| Crystal | Symmetry | Case | Functional | Remark | Atomic volume [A^3/atom] | experiment |
|---|---|---|---|---|---|---|
| CdZn₇S₆Se₂ | #156 | - | Stillinger-Weber (force field) | - | 21.2 | - |
| plumbic oxide | #141 | under biaxial strain of +2% in the (100) plane | optPBE-vdW | - | 17.3 | unstrained PbO2 (P42/mnm): volume 13.88 Å³/atom (diffraction) |
| TiRuBi₂O₈ | #38 | - | DFT (PBEsol) | - | 12.9 | - |
| RbKHfCl₆ | #82 | - | hybrid DFT (HSE06) | - | 30.8 | - |
| Ir2ZnAl | Pm-3m | - | MACE-MPA-0 (machine-learned potential) | - | 13.7 | - |
| Ta3ZnN | Cmcm | - | SevenNet-l3i5 (machine-learned potential) | - | 14.6 | - |
| TiTlBr6 | R-3 | - | optB88-vdW | - | 30.6 | - |
| Nb₃W₂ | #139 | - | BLYP | - | 18.0 | - |
| Zr3Ir2Cu | Cmmm | -4.5% uniaxial strain along [001] | DFT (r2SCAN) | - | 17.6 | - |
| HfTiAsP | #186 | - | PET-MAD-S 1.6 (machine-learned potential) | - | 17.5 | - |
| ilmenite-type zinc tin trioxide | - | - | hybrid DFT (HSE06) | - | 11.5 | - |
| cubic dimagnesium stannide | - | - | PET-OMat-S (machine-learned potential) | - | 26.3 | volume 25.73 Å³/atom (diffraction) |
| CsCuCoS₂ | #119 | +4.5% uniaxial deformation along [001] | DFT (PBEsol) | - | 20.8 | - |
| Ni3AgCuGa3 | Pmm2 | +1.5% biaxial strain in the (100) plane | DFT (PBEsol) | - | 13.0 | - |
| Hf₃ScAs₂ | #115 | - | GAM | - | 18.8 | - |
| TiIr | #221 | under 8 GPa | DFT (r2SCAN) | - | 14.5 | TiIr (P4/mmm) at ambient pressure: volume 15.21 Å³/atom (diffraction) |
| Fe₇Pb₇F₃₄ | #12 | - | MACE-MPA-0 (machine-learned potential) | not the ground state | 15.4 | volume 14.24 Å³/atom (diffraction) |
| carbon ditelluride | #136 | - | rVV10 | - | 35.0 | - |
| TiSn3S7Se | R3m | -1% uniaxial strain along [0001] | DFT (r2SCAN) | - | 23.2 | - |
| Mg8S5Se2Te | P3m1 | - | DFT (r2SCAN) | - | 24.7 | - |
| TiNi₅ | #12 | - | DFT (r2SCAN) | - | 11.1 | - |
| Au₇Cu | #65 | - | DFT (PBEsol) | - | 16.4 | - |
| IrRhPt₄Al₈ | #10 | - | HSE03 | - | 15.1 | - |
| C₁₀H₂₄N₂NiO₆ | #5 | under 4 GPa | r2SCAN+rVV10 | - | 7.1 | C10H24N2NiO6 (C2) at ambient pressure: volume 8.98 Å³/atom (293 K, diffraction) |